First-principles data

Calculations on V2O5 in P42/mbc with HSE06 hybrid DFT yield a computed minimum vertical gap between the valence and conduction bands of 2.74 eV. Measurements on V2O5 (Pmmn) find a smallest direct gap of 2.3 eV (powder, diffuse reflectance).
Calculations on Mg2 N2 Zn1 in I4/mmm, No. 139 with HSEsol yield a computed minimum vertical gap between the valence and conduction bands of 3.29 eV, a volumetric mass density of 3.01 g/cc and a signed distance to the hull of all other phases (positive above) of 10 meV atom⁻¹.